When Hg2Zn2Sb2BrCl (No. 156) is calculated with GGA-PBEsol, the density of states within about 0.2 eV of the Fermi energy is 0.188 states/eV per atom.
When Nb5C2Ge2Sn (No. 160) is calculated with r²SCAN, the volumetric mass density is 6.935 g/cc, the mean nearest-neighbor separation is 2.302 angstrom, the lattice parameter a is 3.182 angstrom, the cell length c is 61.63 angstrom and the average Nb-site bond length (first coordination sphere) is 2.336 angstrom.
We ran r²SCAN on Nb3Ge (Pm-3m) (remark: doubtful) and found that its Fermi velocity averaged over the Fermi surface is 3.287 10⁵ m/s.
We ran GGA-PBEsol on Cr2WHfN4 (P3m1) (-3% biaxial strain in the (0001) plane) (remark: doubtful) and found that its density of states within about 0.4 eV of the Fermi energy is 0.458 states/eV per atom, its strain energy per atom is 38.44 meV atom⁻¹ and its mean in-plane stress σ∥ (positive = tensile) is -22.75 GPa.
When BaCu2As2 (No. 12) is calculated with GGA-PBEsol, the calculated Eg is 0.0 eV.
When wurtzite SiGe (+1.5% biaxial strain in the (0001) plane) is calculated with r²SCAN, the direction-averaged hole mass mh (harmonic mean) is 0.167 m₀, the strain energy per atom is 6.275 meV atom⁻¹ and the mean in-plane stress σ∥ (positive = tensile) is 3.048 GPa.
When InN (No. 187) is calculated with GGA-PBE, the volumetric mass density is 7.876 g/cc, the mean nearest-neighbor separation is 2.391 angstrom, the lattice parameter a is 3.262 angstrom, the cell length c is 2.947 angstrom and the shortest interatomic distance involving In is 2.391 angstrom. Measurements on InN (wurtzite, P63mc) find a density of 6.88 g/cm³ (300 K).
When Na4CoP2O8 (No. 2) is calculated with PBE+U, the magnetization M is 0.2 Bohr magnetons per atom.
We ran r²SCAN on ZnTe (+3% biaxial strain in the (001) plane) and found that its cell volume per atom is 29 A^3/atom. Experiment gives unstrained ZnTe (F-43m) a volume of 28.22 Å³/atom (diffraction).
We ran PBE+D3(BJ) on ZrCl3 (No. 193) (+2% biaxial strain in the (11-20) plane) and found that its lattice parameter a is 6.414 angstrom, its cell length c is 6.127 angstrom, its volumetric mass density is 3.049 g/cc, its mean nearest-neighbor separation is 2.551 angstrom, its shortest Cl–X distance (X in the first shell) is 2.549 angstrom and its d_max from Cl to its first coordination shell is 2.552 angstrom. In the lab, unstrained ZrCl3 (phase not stated) shows a density of 3 g/cm³ (291 K). In the lab, unstrained ZrCl3 (β-TiCl3 type, P63/mcm) shows a = 6.36 Å (X-ray diffraction).
When Mn2Co2N (No. 65) (+1.5% uniaxial strain along [100]) is calculated with r²SCAN, the density of states within about 0.2 eV of the Fermi energy is 0.663 states/eV per atom, the degree of spin polarisation around EF is -27.63 % and the maximum spin magnetic moment on a single atom is 3.014 μ_B.
When SrCaNi5Zn5 (No. 35) (+3% uniaxial strain along [100], other dimensions held) is calculated with GGA-PBE, the density of states within about 0.4 eV of the Fermi energy is 0.604 states/eV per atom, the strain energy per atom is 4.897 meV atom⁻¹ and the uniaxial stress (tension positive) is 3.435 GPa.